Computed values

DFT (PBEsol) run on Ti4Pd [I4/mmm], (101) surface, 9.1 Å slab finished: surface energy per unit area = 2.10 J m-2
r2SCAN meta-GGA run on SiC [Cmc2_1] finished: cell length a = 3.078 Å, length of lattice vector b = 5.330 Å, unit-cell parameter c = 15.10 Å, ρ_calc = 3.225 g/cm³, average nearest-neighbour interatomic distance = 1.884 Å, average distance between Si and its 4 nearest neighbours = 1.886 Å [experiment: a = 3.078, b = 5.335, c = 15.122 Å (292 K, diffraction, on the paper's own axes); SiC (phase not stated): density = 3.18 g/cm³ (ceramic, sintered)]
PBEsol+SOC run on URhAl [P-62m] finished: N(E) within ~0.4 eV of E_F = 1.695 states/eV per atom, largest atomic spin magnetic moment = 1.361 μ_B, magnitude of the largest atomic orbital magnetic moment = 1.496 μ_B [experiment: ordered moment = 0.94 μB (ZrNiAl type, for U, polarized neutron diffraction)]
r²SCAN+D3(BJ) run on Cs4AuBr3 [Cmmm], neutral point defect Cs_i, 32-atom supercell, referenced to the pure elements finished: formation energy E_f = 1.34 eV
DFT (PBEsol) run on PtPd3 [I4/mmm], (100) surface, 7.8 Å slab finished: work function φ = 5.36 eV
WC run on ZB InAs, point defect Ca_In, 1 of 16 replaced (remark: doubtful: it includes the strain energy of another functional's geometry) finished: substitutional energy = -0.30 eV
HSE06 hybrid DFT run on W2Mo3, film, in (110) orientation,, ~9 Å thick, outermost Mo replaced by Co finished: calculated VBM–CBM gap = 0.00 eV
rVV10 run on MnTe2S6 [C2/m], neutral Te interstitial, 27-atom cell (remark: doubtful: the moment doesn't fit the electron count, so bands are partly filled on this k-mesh) finished: cell spin magnetic moment = 8.702 μ_B, largest atomic spin magnetic moment = 2.711 μ_B
r2SCAN meta-GGA run on Ru2CoAl3 [P4/nmm], neutral point defect C_i, 24-atom host supercell finished: displacement d_max of the most displaced host atom = 0.379 Å
r2SCAN meta-GGA run on Y4ScSe7 [Cm], neutral Se vacancy (site 4 of 7), 36-atom cell finished: average outward relaxation of the first-neighbor shell around the defect = 0.066 Å, displacement d_max of the most displaced host atom = 0.114 Å
DFT (PBEsol) run on Ni3AgCu2Sn2 [P-4m2], neutral point defect Cu_Sn, 32-atom supercell, referenced to the pure elements finished: formation energy E_f = 0.66 eV
r2SCAN meta-GGA run on Rb2PdP2 [Cmcm], (100) surface, 13.0 Å film finished: electron affinity χ = 1.64 eV
mTASK run on Ca4AuZn [P4/mmm], (101) surface, 10.5 Å film finished: work function φ = 2.36 eV
DFT (PBEsol) run on Y3Ga2SnGe [Cm] finished: E_form = -0.78 eV atom⁻¹
HISS run on Cs2Sr2AsSb [P4mm], neutral Cs vacancy (14-fold site), 24-atom cell finished: cell spin magnetic moment = 1 μ_B, largest atomic spin magnetic moment = 0.174 μ_B
HISS run on Ca2TiIr3 [P6_3/mmc] finished: N(E) within ~0.4 eV of E_F = 0.487 states/eV per atom
r2SCAN meta-GGA run on Nb2PdSi2 [P4/mbm], (100) surface, 9.6 Å film finished: surface energy per unit area = 2.46 J m-2
DFT-LDA run on CdBr2, Tl substituting for Cd in a sheet, 1 in 12 (remark: doubtful: the moment doesn't fit the electron count, so bands are partly filled on this k-mesh) finished: cell spin magnetic moment = 0.891 μ_B, largest atomic spin magnetic moment = 0.232 μ_B
MACE-MPA-0 (machine-learned potential) run on NaLiTiTeO6 [R3] finished: isotropic shear modulus μ (Hill approximation) = 31.25 GPa, Young's modulus E in the Hill approximation = 77.07 GPa, elastic stiffness coefficient c11 = 189.5 GPa, elastic stiffness coefficient c12 = 74.44 GPa, elastic stiffness coefficient c13 = 5.69 GPa, elastic stiffness coefficient c33 = 37.22 GPa
DFT (PBEsol) run on Mg2ZnSb2 [P3m1] finished: N(E) within ~0.4 eV of E_F = 0.137 states/eV per atom
HSE12s run on Ti10AuSb5 [C2], neutral point defect V_Sb (next to 10 Ti), 32-atom host supercell finished: N(E) within ~0.4 eV of E_F = 0.601 states/eV per atom
HSE06 hybrid DFT run on TiCo2NiSi2 [Pmn2_1], (100) surface, 5.4 Å slab finished: N(E) within ~0.2 eV of E_F = 0.407 states/eV per atom
r2SCAN meta-GGA run on Y3Ir2AgIn3 [P-62m], (10-10) surface, 13.1 Å slab finished: average nearest-neighbour interatomic distance = 2.809 Å, extent of the slab's atomic coordinates along the surface normal = 11.78 Å, minimum interatomic distance = 2.725 Å
DFT (PBEsol) run on ZrSc7Pt4Zn2 [R-3m], far pair finished: N(E) within ~0.4 eV of E_F = 0.786 states/eV per atom, binding energy E_b of the defect pair (negative for attraction) = 0.004 eV